DFT results

| Formula | Symmetry | System | expt. | Theory | Remark | Result |
|---|---|---|---|---|---|---|
| SrLaFe | Cmcm | - | - | r²SCAN | doubtful | atomic volume 35.5 A^3/atom |
| In3Al2P4Sb | R3m | - | - | HSE | - | atomic volume 25.1 A^3/atom |
| ZnMoO4 | I4_1/a | - | ZnMoO4 (P2/c): highest zone-centre phonon 878 cm⁻¹ (powder, FT-Raman) | r²SCAN | without LO-TO splitting | highest Γ-point phonon frequency 871 cm⁻¹ |
| Li3AgGe2O6 | P2_1 | - | - | HSE | doubtful: the cell and its end members may not have kept one structure | energy of mixing ΔE_mix (reference states: Ag2GeO3 and Li2GeO3, both in space group P212121) 8.943 meV per atom |
| TiIrCoAl | F-43m | at a pressure of 12 GPa | - | r²SCAN | without LO-TO splitting | highest Γ-point phonon frequency 359 cm⁻¹ |
| Ru5Ge | P-3m1 | on the lattice of Fe5Ge | - | PBEsol+DMFT | - | largest long-lived d-shell local moment in the paramagnetic state 0.163 μB; largest unscreened (instantaneous) d-shell local moment 1.580 μB; QP mass enhancement 1.200 |
| CdZn2SSe2 | Imm2 | - | - | GGA-PBEsol | without LO-TO splitting | highest Γ-point phonon frequency 284 cm⁻¹ |
| Sr3BN3 | P4/mmm | cell parameters taken from Ca3BN3 | - | r²SCAN | - | computed electronic band gap 0.78 eV |
| chalcopyrite AgGaS2 | I-42d | - | band gap 2.73 eV | PBEsol+D3(BJ) | - | computed electronic band gap 1.03 eV |
| Rh3Zn | P4/mmm | - | - | r²SCAN | - | ab-plane electron-phonon resistivity at 300 K 10.22 micro-ohm cm; phonon-limited electrical resistivity ρ_c at 300 K 16.30 micro-ohm cm; λ_ep 0.326; electron mean free path at 300 K 6.965 nm |
| GaSn2 | C2/m | - | - | PET-OMat-S (machine-learned potential) | without LO-TO splitting | highest Γ-point phonon frequency 116 cm⁻¹ |
| La3YPSbBi2 | Pm | - | - | HSE | - | heat of formation -1.41 eV per atom |
| GaAl3P2As2 | Pmm2 | at a pressure of 6 GPa | - | r²SCAN | - | longest Al bond length in the first coordination shell 2.391 Å; volumetric change -6.141 % |
| Ir5Ni | P4/mmm | - | - | GGA-PBEsol | - | wavenumber of the lowest-lying optical phonon at the Brillouin zone centre (negative if imaginary) 81.55 cm⁻¹ |
| MgTi2O4 | Fd-3m | +1% uniaxial strain along [001] | - | PET-MAD-S 1.6 (machine-learned potential) | - | wavenumber of the lowest-lying optical phonon at the Brillouin zone centre (negative if imaginary) 130.9 cm⁻¹ |
| ZnSm2Y | P4mm | cell parameters taken from MgSm2Y | - | GGA-PBEsol | without LO-TO splitting | highest Γ-point phonon frequency 132 cm⁻¹ |
| Ge5Si2C | Cmm2 | at 8 GPa | - | GGA-PBEsol | without LO-TO splitting | highest Γ-point phonon frequency 653 cm⁻¹ |
| MgCd2Sn | P4/mmm | - | - | r²SCAN | - | atomic volume 22.6 A^3/atom |
| Mg5CdTe3Se3 | Pmm2 | - | - | GGA-PBEsol | - | bulk modulus 57 GPa |
| V2SnPtS8 | P3m1 | - | - | r²SCAN+rVV10 | - | D_calc 4.780 g cm⁻³; average nearest-neighbor distance 2.425 Å; lattice parameter a 3.464 Å; unit-cell parameter c 22.48 Å; average V-site bond length (6 nearest neighbors) 2.406 Å |
| Hf2GeS4Se2 | Cm | - | - | r²SCAN+rVV10 | - | atomic volume 23.3 A^3/atom |
| SnHg4S2Te3 | Cm | - | - | r²SCAN | without LO-TO splitting | highest Γ-point phonon frequency 295 cm⁻¹ |
| Lu2Ru3Pt | R-3m | - | - | GGA-PBEsol | - | DOS near E_F (about ±0.2 eV) 0.739 states/eV per atom; modulus of rigidity (Hill average) 74.77 GPa; E_Hill 199.2 GPa; elastic stiffness constant C11 301.6 GPa; elastic stiffness constant C12 182.5 GPa; elastic stiffness constant C13 122.9 GPa |
| Ga6PN3Sb2 | Cm | - | - | r²SCAN | doubtful: the cell and its end members may not have kept one structure | energy of mixing ΔE_mix (reference states: Ga3P2Sb and Ga3N2Sb, both in space group Cm) 147.7 meV per atom |